Computed values

Q: What does SCAN give for orthorhombic PbSrHfSnO6 [No. 47] (under 6 GPa)?
A: The theoretical band gap is 3.8 eV.

Task: estimate the HSE06 hybrid DFT result for PbZrO3 [Amm2] (at 1.5 GPa).
Answer: theoretical band gap 3.7 eV

Task: estimate the HSE06 hybrid DFT result for SrZrO3 [P63/mmc].
Answer: theoretical band gap 4.9 eV

Task: estimate the vdW-DF-C09 result for monoclinic MgSnGe2O7 [No. 5] (constrained to the CdSnGe2O7 lattice).
Answer: theoretical band gap 1.8 eV

Q: What does r2SCAN+rVV10 give for tetragonal ZrTiCo2Bi2 [No. 115]?
A: The theoretical band gap is 1.0 eV.

Task: estimate the PBEsol+U result for rhombohedral IGZO [No. 160] (under biaxial strain of +2.4% in the (0001) plane).
Answer: theoretical band gap 1.1 eV
When unstrained InGaZnO4 (R-3m) is measured, the band gap is 3.27 eV (powder, optical gap).

Q: What does HSE06@PBE give for tetragonal Pb2GaSbO6 [No. 123]?
A: The theoretical band gap is 1.9 eV.

Q: What does MS2 give for orthorhombic TaW2MoN4 [No. 38]?
A: The theoretical band gap is 0.0 eV.

Task: estimate the r2SCAN meta-GGA result for hexagonal Ca3SiTe [No. 187].
Answer: theoretical band gap 0.4 eV

Q: What does DFT (PBE) give for Cu2O [Pn-3m]?
A: The theoretical band gap is 0.6 eV.
Experiment gives it a band gap of 2.0 eV (0 K).

Q: What does DFT (PBE) give for Li2SbNbO6 [R-3] (+2% uniaxial strain along [11-20], other dimensions held)?
A: The theoretical band gap is 2.7 eV.

Q: What does AM05 give for orthorhombic Ti3N2O3 [No. 36] (under biaxial strain of +0.8% in the (001) plane)?
A: The theoretical band gap is 1.7 eV.